At the PBEsol level, rock-salt CaTe shows a Poisson's ratio (Voigt–Reuss–Hill average) of 0.241, a longitudinal sound speed in the polycrystalline material of 4.085 km/s, a transverse acoustic velocity vT in polycrystalline form of 2.385 km/s and an elastic Debye temperature θD of 250.1 K. Experimentally, CdTe (F-43m) has a hole mass of 0.66 m_e (zincblende). According to PBE+D3(BJ), sphalerite-type CdTe has a harmonic average of the effective mass of holes over crystal directions of 0.158 m₀. At the PBEsol level, Heusler HfNi₂Ga shows a density of electronic states g(E) within roughly 0.2 eV on either side of the Fermi level of 0.696 states/eV per atom and an average vF of 3.612 10⁵ m/s. As measured, NbIr3 (Pm-3m) has a volume of 14.72 Å³/atom (diffraction). At the r2SCAN level, NbIr₃ (space group Pm3̄m, No. 221) shows a cell volume per atom of 14.8 Å³ per atom. At the LDA level, HfVCSi (space group P4/mmm) (on the lattice of HfZrCSi) shows a total magnetic moment per atom of 0.00 μ_B/atom. At the r2SCAN level, WMoGe (space group I-4m2) shows a density of electronic states g(E) within roughly 0.2 eV on either side of the Fermi level of 0.677 states/eV per atom, a Drude ħω_p (rms average over x, y and z) of 5.017 eV, an intraband plasma energy for polarisation parallel to the basal plane of 4.701 eV, a bare c-axis plasma frequency ωp,c of 5.595 eV, a directionally averaged resistivity–mean free path product of 11.02 10⁻¹⁶ Ω m² and a ρλ figure of merit for basal-plane transport of 12.58 10⁻¹⁶ Ω m². According to HSE06@PBE, SnSiO₄ (space group I4̄, No. 82) (uniaxial strain ∥ [001]: -3.6%) has a calculated band gap Eg of 5.13 eV. Measurements on AgInSe2 (chalcopyrite, I-42d) find a Debye temperature of 138 K (single crystal). At the PBEsol level, AgInSe₂ (space group R3̄m, No. 166) shows an elastic Debye temperature θD of 197.0 K. At the PBEsol level, Al₄AsN₃ (space group P4̄3m, No. 215) shows a calculated band gap Eg of 0.00 eV. According to PBEsol, B3 BeTe (+1.6% biaxial strain in (001), no Poisson relaxation) has an E(ε) − E(0) of 4.383 meV atom⁻¹ and a ⟨σ∥⟩ (tension positive) of 2.133 GPa. In experiments on SrAg2Si2 (I4/mmm), the volume is 20.11 Å³/atom (diffraction). At the PBEsol level, SrAg2Si2 (space group I4/mmm) shows a cell volume per atom of 19.6 Å³ per atom. Experimentally, unstrained InP (zinc blende (B3), F-43m) has a highest zone-centre phonon of 306.9 cm⁻¹ (confocal micro-Raman). According to GFN1-xTB (tight binding), zinc-blende InP (space group F-43m) (-2% uniaxial strain along [111]) (remark: without LO-TO splitting) has a highest Γ-point phonon frequency of 341 cm^-1. According to PET-OMAD-S (machine-learned potential), CdPb₃F₈ (space group Pm3̄m, No. 221) has a Voigt–Reuss–Hill shear modulus of 22.24 GPa, a VRH Young's modulus of 61.12 GPa, a highest zone-center phonon frequency of the computed cell of 335.3 cm^-1, a mixing energy relative to PbF₂ and CdF₂ in the Fm3̄m structure of 11.86 meV atom⁻¹, a Poisson's ratio (Voigt–Reuss–Hill average) of 0.374 and a longitudinal sound speed in the polycrystalline material of 3.795 km/s. In experiments on MgTl (Pm-3m), the volume is 23.88 Å³/atom (diffraction). According to r2SCAN, B2 MgTl (space group Pm-3m) has a cell volume per atom of 24.0 Å³ per atom. When Ni3Sn2S2 (R-3m) is measured, the volume is 16.19 Å³/atom (diffraction). According to PBE, shandite Ni₃Sn₂S₂ has a cell volume per atom of 16.8 Å³ per atom. As measured, ZnSe (F-43m) has a = 5.661 Å (zincblende, 298 K) and a density of 5.27 g/cm³ (300 K). According to PBEsol, zinc-blende ZnSe has a unit-cell parameter a of 5.630 Å, a density ρ of 5.374 g/cm^3, a ⟨dNN⟩ of 2.438 Å, a minimum first-shell coordination distance d_min of Zn of 2.438 Å and a maximum distance from Zn to its first-shell neighbors of 2.438 Å.